DFT results

Formula	Space group	System	Method	Computed band gap Eg [eV]	measured
rhombohedral In₃Ga₄P₄As₃	R3m	-	HSE12s	0.8	-
RbPBr6	C2/m	-1.5% biaxial strain in the (001) plane	LDA	0.2	-
monoclinic VNbGe₄ (vanadium niobium germanide)	C2/m	-	HSE06	0.0	-
orthorhombic Y₂Ir₂In intermetallic	Immm	(100)-plane biaxial strain: +3%	MS-PBEl	0.0	-
cubic InAl₃Sb₄ (indium aluminum antimonide)	P4̄3m	under an applied pressure of 1 GPa	HSE06	1.5	-
tetragonal BaMgAg₂Al intermetallic	I4̄m2	-	HSE06	0.0	-
rhombohedral Hg₅SSeTe₃	R3m	-1% uniaxial deformation along [0001]	HSE06	0.0	-
tetragonal Nb₄CuAg intermetallic	P4mm	-	r2SCAN	0.0	-
pyrite-type SiN₂	-	-	PBEsol	5.1	-
gamma-Si3N4	Fd-3m	+1.5% uniaxial strain along [111]	LAK	4.3	unstrained Si3N4 (cubic spinel, Fd-3m): band gap = 4.8 eV (powder, soft X-ray absorption and emission spectroscopy)
hexagonal Sc₂GeTe	P6₃/mmc	+1.2% uniaxial deformation along [112̄0]	PBEsol	0.0	-
monoclinic Cd₂Br₃Cl₃	C2	under an applied pressure of 1.5 GPa	DSH	4.7	-
rhombohedral Hg₇Se₄Te₃	R3m	-	LDA	0.0	-
orthorhombic La₂Cu₃Ge (lanthanum copper germanide)	Pmm2	-	HSE06	0.0	-
orthorhombic Li₂SiS₃	Cmc2₁	under an applied pressure of 2 GPa	HSE06	4.1	-
RbAlSi	P63/mmc	-	M05-2X	2.4	-